Within HSE06 hybrid DFT, tetragonal ordered BeMgS0.5Te1.5 (P-4m2) is found to have a calculated band gap of 2.65 eV.
orthorhombic HfZrCoNi (Amm2) (under biaxial strain of +2% in the (001) plane) was studied in PET-OMat-S (machine-learned potential), where its lowest optical phonon at the zone centre (negative if imaginary) equals 113.3 cm⁻¹.
tetragonal HfTaZn2 (P4/mmm) was studied in DFT-LDA, where its density of states within about 0.2 eV of the Fermi level equals 0.651 states/eV per atom and its mean Fermi velocity equals 4.093 10⁵ m/s.
Within M08-HX, Ba3SnTe4 (Pm-3m) is found to have a calculated band gap of 3.92 eV.
cubic Ti3SnC (Pm-3m) was studied in PET-OMAD-S (machine-learned potential), where its volume equals 14.8 Å³/atom.
Within MS-B86bl, rhombohedral TlSbF6 (R-3) is found to have a volume of 19.7 Å³/atom.
monoclinic ordered Ga0.75Al0.25P0.25Sb0.75 (Cm) (under biaxial strain of -1% in the (010) plane) was studied in DFT (PBEsol), where its energy relative to the unstrained cell equals 2.031 meV/atom and its mean in-plane stress, positive in tension equals -1.242 GPa.
Within MACE-MPA-0+D3(BJ) (machine-learned potential), TaNbO2I4 (Cm) is found to have a volume of 27.4 Å³/atom.
Ni3In2Se2 shandite (under an applied pressure of 16 GPa) was studied in r2SCAN meta-GGA, where its lattice constant a equals 5.164 Å, its lattice constant c equals 13.61 Å, its density equals 8.937 g/cm³, its mean distance to the nearest neighbour equals 2.353 Å, its shortest distance from Se to its first shell of neighbours equals 2.235 Å and its longest distance from Se to its first shell of neighbours equals 2.235 Å. In the lab, Ni3In2Se2 (R-3m) at ambient pressure shows a = 5.416, c = 14.202 Å (powder X-ray diffraction).
Within r2SCAN+D3(BJ), rhombohedral NbS2 (R-3m) (under an applied pressure of 0.5 GPa) is found to have a density of states within about 0.2 eV of the Fermi level of 0.607 states/eV per atom and a mean Fermi velocity of 4.445 10⁵ m/s.
trigonal Cu3Rh2Pt (P3m1) (at the lattice parameters of Ru3Rh2Pt) was studied in LDA+SOC, where its density of states within about 0.2 eV of the Fermi level equals 1.229 states/eV per atom and its largest spin moment on one atom equals 0.029 μB.
rhombohedral K2PbGeBr6 (R3) (under an applied pressure of 6 GPa) was studied in DFT (PBEsol), where its lowest optical phonon at the zone centre (negative if imaginary) equals 33.38 cm⁻¹.
Within PET-OMAD-S+D3(BJ) (machine-learned potential), C40 CrSi2 (P6222) (-3.6% uniaxial strain along [0001]) is found to have an energy relative to the unstrained cell of 17.75 meV/atom and a uniaxial stress, positive in tension of -14.30 GPa.
Within r2SCAN meta-GGA, hexagonal CaCu2Ga3 (P6/mmm) is found to have a density of states within about 0.2 eV of the Fermi level of 0.244 states/eV per atom, a Drude plasma energy (mean over directions) of 6.188 eV, a Drude plasma energy (in the basal plane) of 6.221 eV, a Drude plasma energy (along c) of 6.120 eV, a resistivity times mean free path, ρλ (mean over directions) of 13.31 10⁻¹⁶ Ω m² and a resistivity times mean free path, ρλ (in the basal plane) of 13.18 10⁻¹⁶ Ω m².
cubic Sn6SiO8 (F-43m) (+1.12% shear, axes [110] and [001]) was studied in DFT (PBEsol), where its lowest optical phonon at the zone centre (negative if imaginary) equals -58.77 cm⁻¹ and its mean electronic relative permittivity equals 5.717.
SiGe7 (P-4m2) (-2% uniaxial strain along [110]) was studied in Tersoff (force field), where its volume equals 22.1 Å³/atom.
tetragonal BaNi2Si2N (I4/mmm) was studied in vdW-DF3-opt2, where its density of states within about 0.2 eV of the Fermi level equals 0.441 states/eV per atom, its shear modulus (Hill average) equals 52.60 GPa, its Young's modulus (Hill average) equals 138.1 GPa, its elastic constant C11 equals 168.6 GPa, its elastic constant C12 equals 85.37 GPa and its elastic constant C13 equals 94.78 GPa.
Within PET-MAD-S 1.6+D3(BJ) (machine-learned potential), rhombohedral CIN (R3m) (under an applied pressure of 1 GPa) is found to have a volume of 23.2 Å³/atom.
Within DFT (PBEsol), tetragonal TaIr (P4/mmm) (remark: without LO-TO splitting) is found to have a highest zone-center phonon frequency of 180 cm-1.
trigonal In2BSb3 (P3m1) was studied in DFT (PBEsol) (remark: without LO-TO splitting), where its highest zone-center phonon frequency equals 534 cm-1.
tetragonal ZrScAu2 (P4mm) was studied in revTPSS (remark: doubtful: it includes the strain energy of another functional's geometry), where its energy of mixing from ZrAu and ScAu in the P4/nmm structure equals 33.56 meV/atom.
cubic Hf2CuPd (Fm-3m) was studied in HSE06 hybrid DFT, where its bulk modulus equals 143 GPa.
Within HSE06 hybrid DFT, orthorhombic Sc2ZrAgCu2Al3 (Amm2) is found to have a volume of 17.5 Å³/atom.
Within r2SCAN meta-GGA, cubic Mo6PtCu (Pm-3) is found to have a density of states within about 0.2 eV of the Fermi level of 0.825 states/eV per atom.
trigonal HgSiSbH (P3m1) was studied in r2SCAN+rVV10, where its density equals 5.570 g/cm³, its mean distance to the nearest neighbour equals 2.144 Å, its lattice constant a equals 3.966 Å and its mean distance from the Sb site to its 3 nearest neighbours equals 2.581 Å.
hexagonal Ta2NbN3 (P6_3/mmc) was studied in PET-MAD-S 1.6 (machine-learned potential), where its elastic constant C44 equals 284.1 GPa, its Poisson's ratio (Hill average) equals 0.189, its longitudinal speed of sound in a polycrystal equals 6.713 km/s, its transverse speed of sound in a polycrystal equals 4.158 km/s and its elastic Debye temperature equals 617.9 K.
Within r2SCAN+D3(BJ), orthorhombic ScOCl (Pmmn) is found to have a volume of 18.4 Å³/atom.
Within HSE06 hybrid DFT, cubic LiBC4As4 (P-43m) is found to have a calculated smallest direct gap of 3.656 eV and a hole mass (harmonic mean over directions) of 2.227 m_e.
rhombohedral InSc3SeTe5 (R3m) was studied in r2SCAN+D3(BJ), where its density equals 5.482 g/cm³, its mean distance to the nearest neighbour equals 2.852 Å, its lattice constant a equals 4.101 Å, its lattice constant c equals 60.32 Å and its mean distance from the Sc site to its 6 nearest neighbours equals 2.908 Å.
tetragonal FrK2TaO4 (I-42m) was studied in HISS, where its elastic Debye temperature equals 177.4 K.
monoclinic CaLaMg4As4 (C2/m) was studied in r2SCAN meta-GGA, where its calculated band gap equals 0.00 eV.
rhombohedral BaTiO3 (under biaxial strain of +2% in the (10-10) plane) was studied in HSE06 hybrid DFT, where its calculated smallest direct gap equals 4.404 eV. Experimentally, unstrained BaTiO3 (tetragonal, P4mm) has a smallest direct gap of 3.05 eV (single crystal, 298 K, from k^2 extrapolation, optical absorption edge).